Computed values

According to r2SCAN meta-GGA, the lutetium scandium indium nitride LuSc2InN4 [I4/mmm] has a calculated E_g (direct) of 0.970 eV.
According to PET-OMat-S (machine-learned potential), Fe3CoSn8 [P422] (remark: not the ground state) has a mean atomic volume of 19.2 Å³ per atom.
According to GGA-PBEsol, the lutetium scandium indium nitride LuScIn2N4 [P2/m] has a calculated bandgap of 1.66 eV.
According to GGA-PBEsol, Ba2SrSO6 [Fm-3m] has an average electron effective mass of 0.50 mₑ.
According to r2SCAN meta-GGA, ordered Mg0.2Cd0.8O [I4/m] (ε_biax = -1% in the (100) plane) has a lowest optical-branch frequency at the BZ center (negative for an imaginary mode) of 111.1 cm^-1.
At the GGA-PBEsol level, Sr2SeTe [R-3m] shows a mean atomic volume of 32.8 Å³ per atom.
At the HISS level, the manganese cadmium selenide MnCd3Se4 [P-42m] shows a net magnetization of 0.00 Bohr magnetons per atom.
At the PBEsol+DMFT level, the scandium molybdenum boride Sc2MoB6 [P6/mmm] shows a largest paramagnetic-state d-shell local moment at long times of 0.139 μ_B, a largest instantaneous d-shell magnetic moment of 1.731 μ_B and a quasiparticle mass enhancement 1/Z of 1.103.
At the r2SCAN meta-GGA level, Cu2SiS2Te [Imm2] (at 4 GPa) shows a mean atomic volume of 19.2 Å³ per atom.
At the GGA-PBEsol level, SnSiGe2 [P3m1] (+4.5% uniaxial strain along [1-100], other dimensions held) (remark: doubtful: differences from other cells or methods may come from unequal k-meshes, smearings or other settings; without LO-TO splitting) shows an ω_max(Γ) of 364 cm^-1.
According to r2SCAN meta-GGA, cubic HfO2 [Fm-3m] has a total energy with respect to the Pca21 structure of 60.56 meV atom⁻¹.
According to HISS, Sc4SnN2Se [P-6m2] (on the lattice of Sc4SnC2Se) has a calculated bandgap of 0.00 eV.
At the PET-OMat-S (machine-learned potential) level, Zr2AuAg intermetallic [Cmmm] shows a mean atomic volume of 19.7 Å³ per atom.
According to HSE06 hybrid DFT, the indium nitride InN [P-6m2] has a mean atomic volume of 12.9 Å³ per atom. Experiment gives InN (P63mc) a volume of 15.39 Å³/atom (diffraction).
According to r2SCAN meta-GGA, K2MgH3F [Immm] (at p = 3 GPa) (remark: without LO-TO splitting) has an ω_max(Γ) of 1396 cm^-1.
At the LDA+U level, the copper fluoride CuF3 [C2/m] (ε_biax = -1.6% in the (001) plane) shows a largest on-site spin moment of 1.082 μ_B.
At the PET-OMat-S (machine-learned potential) level, La4Ti3O12 [R-3] (-1.2% biaxial strain in the (11-20) plane) shows a mean atomic volume of 12.4 Å³ per atom. Measurements on unstrained La4Ti3O12 (R-3) find a volume of 12.33 Å³/atom (diffraction).
According to HSE06 hybrid DFT, NbGa3 [I4/mmm] (-0.8% uniaxial strain along [001]) has a lowest optical-branch frequency at the BZ center (negative for an imaginary mode) of 100.1 cm^-1.
At the optB88-vdW level, Tl2SeI4 [I4/mmm] shows a calculated bandgap of 0.89 eV.
At the r2SCAN+rVV10 level, the molybdenum telluride MoTe2 [P-6m2] (ε_biax = +3% in the (0001) plane) shows a mean atomic volume of 29.8 Å³ per atom. Experiment gives unstrained MoTe2 (P63/mmc) a volume of 24.96 Å³/atom (diffraction).
At the r2SCAN meta-GGA level, ZrTiFeAl3 intermetallic [R3m] (remark: doubtful) shows a mean atomic volume of 16.1 Å³ per atom.
According to PET-OMAD-S (machine-learned potential), rock-salt YN (ε_biax = +0.5% in the (001) plane) has a strain energy per atom of 0.795 meV atom⁻¹ and an average in-plane normal stress (+ tensile, − compressive) of 1.773 GPa.
According to HSE06 hybrid DFT, NbVRh2Pt2Zn2 [C222] has a ΔH_mix relative to NbRhPtZn (I-4m2) and VRhPtZn (I-4m2) of -8.316 meV atom⁻¹, a polycrystalline Poisson's ratio ν (Hill average) of 0.315, a longitudinal wave speed c_L in a polycrystal of 5.169 km/s, a shear sound speed (polycrystalline) of 2.687 km/s and an elastic-constant Debye temperature T_D of 368.1 K.
At the r2SCAN meta-GGA level, Ga2BP3 [P3m1] (uniaxial [0001] strain of -1.2%) shows a strain energy per atom of 1.852 meV atom⁻¹ and an axial stress under uniaxial loading (tensile positive) of -2.849 GPa.
According to GGA-PBEsol, RbAlSbH [R3m] (remark: doubtful) has an orientationally averaged effective hole mass (harmonic average) of 0.272 mₑ.
At the r2SCAN+D3(BJ)-ATM level, Rb2H4SeSI2 [Pmm2] shows a one-third of the trace of the high-frequency dielectric tensor of 2.677 and a directionally averaged long-wavelength refractive index of 1.636.
According to GGA-PBEsol, the calcium zinc silicide CaZn2Si2 [P63/mmc] (remark: doubtful) has a density of states N(E) averaged over approximately E_F ± 0.2 eV of 0.451 states/eV per atom.
At the PET-OMat-S (machine-learned potential) level, ordered In0.25Ga0.75P [P3m1] (ε_biax = -1.2% in the (10-10) plane) shows a mean atomic volume of 21.9 Å³ per atom.
According to HSE06 hybrid DFT, wurtzite-derived Zn2PN3 (uniaxial [100] strain of +1%) has a calculated E_g (direct) of 4.978 eV.
According to GLLB-SC, Li3BrICl [Cc] (ε_biax = -0.75% in the (100) plane) has a calculated bandgap of 7.58 eV.
At the PET-MAD-S 1.6 (machine-learned potential) level, Y2Cu2Te3S [Cm] shows a polycrystalline shear modulus in the Voigt-Reuss-Hill approximation of 29.70 GPa, a Young's modulus E in the Hill approximation of 75.85 GPa, a highest Γ-point phonon frequency of the simulation cell of 284.7 cm^-1, a ΔH_mix relative to YCuS2 (P3m1) and YCuTe2 (P3m1) of 44.99 meV atom⁻¹, a polycrystalline Poisson's ratio ν (Hill average) of 0.277 and a longitudinal wave speed c_L in a polycrystal of 4.069 km/s.
According to r2SCAN meta-GGA, L21 ZrRu2Sn (ε_biax = -0.5% in the (001) plane) has a crystal density of 10.34 g/cm^3, an average nearest-neighbor distance ⟨d_NN⟩ of 2.780 Å, a minimum first-shell coordination distance d_min of Zr of 2.780 Å, a maximum distance from Zr to its first-shell neighbors of 2.780 Å and a strain perpendicular to the (001) plane of 0.368 %.